DFT results

Calculations on LaTe3 (Cmcm) with optB88-vdW yield a sound velocity, longitudinal of 3.19 km s⁻¹, a transverse sound velocity of 1.76 km s⁻¹ and a θ$_D$ of 173 K. When it is measured, the Debye temperature is 180 K (from the low-temperature heat capacity, on a single crystal).
Calculations on antifluorite Mg2Ge (Fm-3m) with r²SCAN yield a sound velocity, longitudinal of 6.28 km s⁻¹, a transverse sound velocity of 4.00 km s⁻¹ and a θ$_D$ of 472 K. In the lab, Mg2Ge (Fm-3m) shows a Debye temperature of 492 K (from elastic constants measured by sound velocities at 80-300 K).
Calculations on PbF$_2$ (Fm$\bar{3}$m) with BLYP yield a sound velocity, longitudinal of 3.55 km s⁻¹, a transverse sound velocity of 1.74 km s⁻¹ and a θ$_D$ of 219 K. Experiment gives it a longitudinal speed of sound of 3.43 km/s (fluorite, polycrystal), a transverse speed of sound of 1.717 km/s (fluorite, 300 K, Hill average of single-crystal elastic constants, ultrasonic pulse) and a Debye temperature of 218.8 K (fluorite, 298 K, from elastic constants, from room-temperature elastic constants, Hill average, resonance).
Calculations on α-Zn3P2 (P42/nmc) with LAK yield a sound velocity, longitudinal of 5.29 km s⁻¹, a transverse sound velocity of 2.99 km s⁻¹ and a θ$_D$ of 370 K. Measurements on it find a longitudinal speed of sound of 5181 m/s (polycrystal, ultrasonic), a transverse speed of sound of 2501 m/s (polycrystal, ultrasonic) and a Debye temperature of 369 K (tetragonal, 160 K).
Calculations on Laves phase CsBi$_2$ (Fd$\bar{3}$m) with r²SCAN yield a sound velocity, longitudinal of 2.42 km s⁻¹, a transverse sound velocity of 1.20 km s⁻¹ and a θ$_D$ of 118 K. In experiments on CsBi2 (Fd-3m), the Debye temperature is 123 K (single crystal, calorimetric, low-temperature specific heat).
Calculations on L12 Cu$_3$Au with vdW-DF3-opt2 yield a sound velocity, longitudinal of 4.20 km s⁻¹, a transverse sound velocity of 1.98 km s⁻¹ and a θ$_D$ of 278 K. Experiment gives it a Debye temperature of 285 K (ordered L1_2, calorimetric).
With GGA-PBEsol, we obtain for CoSb$_3$ (Im$\bar{3}$) a sound velocity, longitudinal of 4.83 km s⁻¹, a transverse sound velocity of 2.86 km s⁻¹ and a θ$_D$ of 332 K. Experimentally, it has a longitudinal speed of sound of 4.76 km/s (skutterudite, 298 K, 99% dense), a transverse speed of sound of 2.83 km/s (skutterudite, 298 K, 99% dense) and a Debye temperature of 307 K (from the speed of sound).
With r²SCAN, we obtain for LiCa$_3$OsO$_6$ (R$\bar{3}$c) a sound velocity, longitudinal of 6.14 km s⁻¹, a transverse sound velocity of 3.46 km s⁻¹ and a θ$_D$ of 499 K.
Calculations on B20 PdGa with GGA-PBE yield a sound velocity, longitudinal of 4.53 km s⁻¹, a transverse sound velocity of 2.30 km s⁻¹ and a θ$_D$ of 310 K.
With revPBE, we obtain for chalcopyrite CdSnP$_2$ a sound velocity, longitudinal of 4.47 km s⁻¹, a transverse sound velocity of 2.50 km s⁻¹ and a θ$_D$ of 274 K. Experimentally, it has a Debye temperature of 264 K (chalcopyrite).
With r²SCAN, we obtain for alpha-CuInSe$_2$ a sound velocity, longitudinal of 4.05 km s⁻¹ and a θ$_D$ of 231 K. In experiments on it, the longitudinal speed of sound is 3.77 km/s (diamond-like, literature experiment) and the Debye temperature is 218 K (chalcopyrite).
With AM05, we obtain for naquite (FeSi) a sound velocity, longitudinal of 8.32 km s⁻¹, a transverse sound velocity of 4.90 km s⁻¹ and a θ$_D$ of 735 K. Experiment gives FeSi (P213) a Debye temperature of 690 K (from elastic constants, ultrasonic elastic constants).
With rev-vdW-DF2, we obtain for NaTl-type LiIn a sound velocity, longitudinal of 3.06 km s⁻¹, a transverse sound velocity of 1.37 km s⁻¹ and a θ$_D$ of 142 K.
Calculations on spinel CuV$_2$S$_4$ with vdW-DF3-opt2 yield a sound velocity, longitudinal of 5.84 km s⁻¹, a transverse sound velocity of 2.84 km s⁻¹ and a θ$_D$ of 372 K.
With PBE+U, we obtain for berthierite (FeSb$_2$S$_4$) a sound velocity, longitudinal of 3.25 km s⁻¹, a transverse sound velocity of 1.95 km s⁻¹ and a θ$_D$ of 218 K. Measurements on FeSb2S4 (Pnma) find a Debye temperature of 247 K (orthorhombic berthierite, ceramic, calorimetric, heat capacity below 6 K).
Calculations on rock-salt NaBr with r2SCAN+D4 yield a sound velocity, longitudinal of 3.57 km s⁻¹, a transverse sound velocity of 2.07 km s⁻¹ and a θ$_D$ of 229 K. As measured, NaBr (Fm-3m) has a longitudinal speed of sound of 3.284 km/s (298 K), a transverse speed of sound of 1.885 km/s (298 K) and a Debye temperature of 225 K (measured at about half the Debye temperature).
With MS2, we obtain for CdI2-type HfTe$_2$ a sound velocity, longitudinal of 2.27 km s⁻¹, a transverse sound velocity of 1.49 km s⁻¹ and a θ$_D$ of 149 K.
With revPBE+D3, we obtain for Ni$_3$S$_2$ (R32) (remark: D3 may have made this false) a sound velocity, longitudinal of 5.90 km s⁻¹, a transverse sound velocity of 3.08 km s⁻¹ and a θ$_D$ of 436 K.
With BEEF-vdW, we obtain for NaAlGe (P4/nmm) a sound velocity, longitudinal of 4.68 km s⁻¹, a transverse sound velocity of 2.67 km s⁻¹ and a θ$_D$ of 316 K.
With revTPSS, we obtain for MgO a sound velocity, longitudinal of 9.60 km s⁻¹, a transverse sound velocity of 5.99 km s⁻¹ and a θ$_D$ of 927 K. When MgO (Fm-3m) is measured, the longitudinal speed of sound is 9.7 km/s (periclase, 298 K, VRH aggregate from single-crystal moduli), the transverse speed of sound is 6.014 km/s (rock salt, 300 K, Hill average of single-crystal constants, ultrasonic pulse) and the Debye temperature is 946 K (periclase, single crystal).
With revTPSS, we obtain for YbB6 (Pm-3m) a sound velocity, longitudinal of 6.84 km s⁻¹, a transverse sound velocity of 3.77 km s⁻¹ and a θ$_D$ of 525 K. When it is measured, the Debye temperature is 265 K.
With vdW-DF-cx, we obtain for chalcopyrite CuGaSe2 (I-42d) a sound velocity, longitudinal of 4.36 km s⁻¹, a transverse sound velocity of 2.26 km s⁻¹ and a θ$_D$ of 266 K. Measurements on it find a Debye temperature of 275 K (chalcopyrite).
Calculations on Nb with RPBE yield a sound velocity, longitudinal of 4.90 km s⁻¹, a transverse sound velocity of 1.81 km s⁻¹ and a θ$_D$ of 226 K. Measurements on it find a longitudinal speed of sound of 4.92 km/s (polycrystal, 293 K), a transverse speed of sound of 2.1 km/s (polycrystal, 293 K) and a Debye temperature of 275 K (low-temperature value).
Calculations on cubic SrF$_2$ (Fm$\bar{3}$m) with revPBE yield a sound velocity, longitudinal of 4.89 km s⁻¹, a transverse sound velocity of 2.70 km s⁻¹ and a θ$_D$ of 344 K. Measurements on SrF2 (Fm-3m) find a longitudinal speed of sound of 5.208 km/s (300 K, Hill average of single-crystal elastic constants), a transverse speed of sound of 2.857 km/s (fluorite, 298 K, Hill average of single-crystal constants, ultrasonic pulse) and a Debye temperature of 374.7 K (fluorite, 298 K, from elastic constants, Hill average of single-crystal constants, ultrasonic pulse).
Calculations on tetragonal TlInTe2 (I4/mcm) with rev-vdW-DF2 yield a sound velocity, longitudinal of 2.46 km s⁻¹, a transverse sound velocity of 1.41 km s⁻¹ and a θ$_D$ of 145 K. When it is measured, the Debye temperature is 148 K (TlSe type).
With BLYP, we obtain for Al a sound velocity, longitudinal of 5.24 km s⁻¹, a transverse sound velocity of 2.16 km s⁻¹ and a θ$_D$ of 281 K. Experiment gives it a longitudinal speed of sound of 6.42 km/s (approximate), a transverse speed of sound of 3.04 km/s (298 K) and a Debye temperature of 375 K.
Calculations on rock-salt SmTe (4f states included as valence states) with RPBE yield a sound velocity, longitudinal of 3.04 km s⁻¹, a transverse sound velocity of 1.84 km s⁻¹ and a θ$_D$ of 179 K. When it is measured, the Debye temperature is 151 K (NaCl type, 298 K, diffraction, X-ray Debye-Waller factors).
With GGA-PBEsol, we obtain for KOs$_2$O$_6$ (Fd$\bar{3}$m) a sound velocity, longitudinal of 6.11 km s⁻¹, a transverse sound velocity of 3.55 km s⁻¹ and a θ$_D$ of 482 K. Measurements on it find a Debye temperature of 280 K (β-pyrochlore).
Calculations on CdCr$_2$Se$_4$ spinel with optB86b-vdW yield a sound velocity, longitudinal of 4.28 km s⁻¹, a transverse sound velocity of 2.06 km s⁻¹ and a θ$_D$ of 242 K. Experiment gives it a Debye temperature of 360 K (spinel, 90 K).
With optB88-vdW, we obtain for spinel Si$_3$N$_4$ a sound velocity, longitudinal of 12.6 km s⁻¹, a transverse sound velocity of 7.99 km s⁻¹ and a θ$_D$ of 1272 K. When it is measured, the longitudinal speed of sound is 12.55 km/s (cubic spinel (gamma), ceramic, Brillouin scattering) and the transverse speed of sound is 7.84 km/s (cubic spinel (gamma), ceramic, Brillouin scattering). When Si3N4 (phase not stated) is measured, the Debye temperature is 1150 K.
Calculations on 1T-CrTe$_2$ with r2SCAN+rVV10 yield a sound velocity, longitudinal of 3.04 km s⁻¹, a transverse sound velocity of 1.57 km s⁻¹ and a θ$_D$ of 172 K.
With vdW-DF2, we obtain for pyrochlore Nd$_2$Zr$_2$O$_7$ a sound velocity, longitudinal of 6.67 km s⁻¹, a transverse sound velocity of 3.77 km s⁻¹ and a θ$_D$ of 507 K. Measurements on it find a Debye temperature of 514 K (pyrochlore, powder, calorimetric, heat capacity).